Calculated properties

With r2SCAN, we obtain for AlNaSe2 [I-42d, tetragonal] a density of 3.30 g/cm3, an energy above the lowest-energy combination of other phases of -61 meV per atom and a cohesive energy of the solid of 3.66 eV atom⁻¹.

Calculations on β-Mg2P2O7 [C2/m, monoclinic] with r2SCAN (remark: without LO-TO splitting) yield a top zone-centre optical mode of 1141 cm^-1.

With r2SCAN, from the Fermi surface, we obtain for CaPd3 [Pm-3m] a directionally averaged Drude plasma energy of 4.48 eV.

With r2SCAN+rVV10, for the best-conducting or the mean polarisation, we obtain for CuScSi [Pnma, orthorhombic] a first plasmon energy Ep (best-conducting or mean polarisation) of 16.77 eV.

In the lab, Rb2S (Fm-3m) shows a volume of 37.31 Å³/atom (diffraction). With r2SCAN+rVV10, we obtain for antifluorite Rb2S an average volume per atom of 38.1 Å3/atom.

Calculations on RuAsTe [P21/c, monoclinic] with r2SCAN+rVV10 yield a maximum Brillouin figure of merit n⁷p²/(ρv) of 2218 10⁻⁹ m² s/kg, a pressure derivative of the average refractive index (dn/dP) of -14.05 10⁻³ per GPa, a max. stress optical coefficient (SOC) of 28.25 per TPa and a maximum M2 (longitudinal acoustic mode) of 59.84 10⁻¹⁵ s³/kg.

With evGW0 from PBE, we obtain for AuCs [Pm-3m, cubic] an evGW0 direct band gap of 2.92 eV.

Calculations on NpLi2S3 [Cmmm, orthorhombic] with r2SCAN yield an enthalpy of formation of -1.72 eV atom⁻¹.

With r2SCAN, we obtain for RhMgSr2Li [P21/m, monoclinic] an enthalpy of formation of -0.18 eV atom⁻¹.

Calculations on In2GeSiO6 [C2, monoclinic] with a calculation of effective masses (r2SCAN on HSE06's structure, without spin-orbit coupling) yield a ⟨mh*⟩ (r²SCAN) of 3.25 m0, an electron density-of-states effective mass of 5.41 m0, a minimum directional electron effective mass of 2.30 m0, a largest principal value of the conduction-band effective mass tensor of 4.73 m0, an energy separation to the next conduction band at the CBM of 1.41 eV and a hole density-of-states effective mass of 3.72 m0.

Calculations on PdLi2H2 [I4/mmm, tetragonal] with vdW-DF-cx yield a magnetic moment of 0.00 Bohr magnetons per atom.

Calculations on Rb2SrP2O7 [C2/c] with r2SCAN yield a highest Γ-point phonon frequency without LO–TO splitting of 1138 cm^-1, an absolute Raman efficiency of the dominant line in the 120–400 cm⁻¹ window of 6.6 10⁻⁹ per cm and steradian, a total Raman scattering efficiency in the 120–400 cm⁻¹ range (excluding LO modes) of 17.1 10⁻⁹ per cm and steradian and an integrated intensity of the strongest Raman peak between 120 and 400 cm⁻¹ relative to the whole spectrum of 6 %.

Calculations on ZrO(SO4) [Cmcm] with r2SCAN+D4 yield an enthalpy of formation of -2.44 eV atom⁻¹.

Calculations on AlPd2Li [I4/mmm, tetragonal] with PBEsol yield a resistivity ρ at 300 K of 4.0 uOhm cm.

With r2SCAN, we obtain for YSBr [Pmmn, orthorhombic] a CBM effective mass of 0.84 m0.

Calculations on GaHgAgSe3 [C2221, orthorhombic] with r2SCAN+D4 yield an average volume per atom of 25.5 Å3/atom.

Calculations on BiB3S6 [P-6c2] with r2SCAN+rVV10 (remark: without LO-TO splitting) yield a top zone-centre optical mode of 980 cm^-1.

With r2SCAN, we obtain for LiCuMg2N2 [R3m] a magnetic moment of 0.00 Bohr magnetons per atom.

Calculations on TiIn2O5 [Imm2, orthorhombic] with PBE yield a high-frequency dielectric constant ε∞ of 4.52, a frequency of the lowest-lying optic mode at the zone centre of 101 cm^-1, a top of the phonon spectrum at Γ with the LO–TO correction applied of 811 cm^-1 and a total width Δω of the hyperbolic spectral ranges of 502 cm^-1.

With HSE06, we obtain for KSbO2 [C2/c, monoclinic] an average volume per atom of 19.6 Å3/atom.

With r2SCAN+rVV10, we obtain for AgY2NaSe4 [P2/m, monoclinic] a density of 5.32 g/cm3, an energy above the lowest-energy combination of other phases of 24 meV per atom and a cohesive energy of the solid of 4.66 eV atom⁻¹.

Calculations on Pd2MoNb2 [I4/mmm, tetragonal] with r2SCAN yield a calculated band gap of 0.00 eV.

Calculations on Ni3PdBe4 [Im-3m] with r2SCAN yield a density of 7.07 g/cm3, an energy above the lowest-energy combination of other phases of 44 meV per atom, a cohesive energy of the solid of 4.60 eV atom⁻¹ and a Fermi-level density of states of 0.40 per eV per atom.

With r2SCAN, of the electrons alone, at long wavelengths, we obtain for MoLa2O6 [I41/acd, tetragonal] a refractive index n of 2.052 and a birefringence δ of 0.019.

With r2SCAN, we obtain for TiAs2 [I4/mcm, tetragonal] an average volume per atom of 17.1 Å3/atom.

With r2SCAN, we obtain for Ni5Ca [P6/mmm, hexagonal] an RMS Fermi velocity vF,rms of 3.41 10⁵ m/s and a majority-spin plasma frequency squared minus minority-spin plasma frequency squared of 2.7 eV².

Calculations on AlNaSiO4 [I-4, tetragonal] with r2SCAN (remark: without LO-TO splitting) yield a top zone-centre optical mode of 973 cm^-1.

Calculations on RuSc2Si2 [C2/m, monoclinic] with r2SCAN+rVV10 yield a density of 4.82 g/cm3, an energy above the lowest-energy combination of other phases of 6 meV per atom, a cohesive energy of the solid of 5.89 eV atom⁻¹ and a Fermi-level density of states of 0.56 per eV per atom.

With r2SCAN, we obtain for Cu2YSi2 [I4/mmm, tetragonal] a resistivity ρ at 300 K of 9.7 uOhm cm.

Calculations on Cu3VSe2S2 [P-42m] (temperature: 300) with Boltzmann equation in PET-OMat, on a structure that the potential relaxed and DFT didn't yield a MLIP-BTE ⟨κ_lat⟩ at room temperature of 4.32 W/mK, a lattice thermal conductivity (LTC) along the highest-LTC direction, MLFF-based BTE, 300 K of 4.80 W/mK, a Boltzmann-transport lattice thermal conductivity κl along the poorest-conducting direction at room temperature from a machine-learned force field of 3.38 W/mK, an anisotropy factor κ_lat(max)/κ_lat(min) at room temperature from the BTE with MLIP force constants of 1.42, an isotopically pure mean κL at room temperature (MLIP, BTE) of 4.38 W/mK and a mean ratio of phonon linewidth to phonon frequency at room temperature from the Boltzmann equation with MLIP force constants of 2.0 %.

Calculations on Ti2Ba3O7 [Fmm2, orthorhombic] with HSE06 yield a calculated band gap of 3.88 eV.

With PBEsol, we obtain for YNi2P2 [I4/mmm] a resistivity ρ at 300 K of 15.8 uOhm cm.